Computed values

We ran DFT (r2SCAN) on the (1 1 1) surface of vacancy-ordered double perovskite Cs2ZrCl6 (slab thickness = 12.0 Å) and found that its theoretical minimum direct band gap is 4.197 eV. Experimentally, Cs2ZrCl6 (Fm-3m) has an optical gap of 4.77 eV (nanostructure, UV-visible absorption onset).
We ran TASK on the (10-10) surface of Cs2CaCdI6 [P-3m1] (slab thickness = 21.4 Å) and found that its theoretical minimum direct band gap is 3.798 eV.
We ran hybrid DFT (HSE06) on the (110) surface of Ag2ClBr [I-42d] (8.5 Å film) and found that its theoretical minimum direct band gap is 2.822 eV.
We ran MS-PBEl on the (0 0 1) surface of PtBiSe [P2_13] (slab thickness = 6.4 Å) and found that its theoretical minimum direct band gap is 0.473 eV.
We ran HISS on the (010) surface of CdZn3Se2Te2 [Cm] (8.4 Å film) and found that its theoretical minimum direct band gap is 2.982 eV.
We ran DFT-PBEsol on the (1 0 0) surface of K4AgCl5 [I4] (slab thickness = 9.5 Å) and found that its theoretical minimum direct band gap is 3.383 eV.
When the (0 0 1) surface of BaSiF6 [Fm-3m] (slab thickness = 12.8 Å) is calculated with DFT (LDA), the theoretical minimum direct band gap is 6.260 eV.
When the (1 0 0) surface of Cs2RuO2Cl4 [I4/mmm] (slab thickness = 10.9 Å) is calculated with HISS+SOC, the theoretical minimum direct band gap is 3.542 eV.
When the (10-10) surface of B8 BaO (slab thickness = 9.7 Å) is calculated with hybrid DFT (HSE06), the theoretical minimum direct band gap is 1.729 eV. Measurements on bulk BaO (NaCl type, Fm-3m) find a smallest direct gap of 3.98 eV (single crystal, 2 K, direct gap at X point).
When the (1 0 0) surface of Zn5S4Se [I-4m2] (slab thickness = 7.7 Å) is calculated with hybrid DFT (HSE06), the theoretical minimum direct band gap is 3.406 eV.
We ran hybrid DFT (HSE06) on the (11-20) surface of Rb2K2BeAs2 [R-3m] (slab thickness = 14.2 Å) and found that its theoretical minimum direct band gap is 0.864 eV.
When the (1 0 0) surface of B5N4P [I-4] (slab thickness = 12.1 Å) is calculated with hybrid DFT (HSE06), the theoretical minimum direct band gap is 1.595 eV.
We ran HSEsol on the (11-20) surface of Cd2Zn3S3Se2 [R3m] (slab thickness = 8.0 Å) and found that its theoretical minimum direct band gap is 2.695 eV.
We ran DFT (LDA) on a freestanding sheet of SbAsTe3 [C2/m] (layer count 2) and found that its theoretical minimum direct band gap is 0.483 eV.
When TlTaF6 [Fm-3m] is calculated with HISS, the theoretical minimum direct band gap is 7.106 eV.
We ran TM on the (1 0 0) surface of MgTl2SiTe4 [I-42m] (slab thickness = 4.2 Å) and found that its theoretical minimum direct band gap is 1.106 eV.
We ran HSEsol on the (11-20) surface of YLuO3 [R3c] (slab thickness = 11.4 Å) and found that its theoretical minimum direct band gap is 4.645 eV.
We ran HISS+SOC on Cs2PbCl2Br2 [I4/mmm] and found that its theoretical minimum direct band gap is 2.652 eV and its hole effective mass mh* harmonically averaged over directions is 0.362 m_e.
We ran HSE06+D3(BJ) on a freestanding sheet of GaAl2Te3 [C2/m] (1-layer) and found that its theoretical minimum direct band gap is 2.413 eV.
When a freestanding sheet of AsSeCl [P2_1/m] (1-layer) is calculated with evGW0@r2SCAN, the theoretical minimum direct band gap is 2.883 eV.
When a freestanding sheet of ZrS2 [R-3m] (1-layer) is calculated with HISS, the theoretical minimum direct band gap is 3.103 eV and the hole effective mass mh* harmonically averaged over directions is 0.282 m_e.
When a (001) film of ScSe2 (about 10 Å thick, with S for the outermost Se) is calculated with hybrid DFT (HSE06), the theoretical minimum direct band gap is 2.207 eV.
When the (110) surface of CaSiN2 [I-42d] (7.4 Å film) is calculated with HSEsol, the theoretical minimum direct band gap is 3.811 eV. When bulk CaSiN2 (orthorhombic, Pbca) is measured, the optical gap is 4.16 eV (powder, diffuse reflection spectrum).
When SrPbZn2O2S2 [P3m1] is calculated with HSE12, the theoretical minimum direct band gap is 3.711 eV.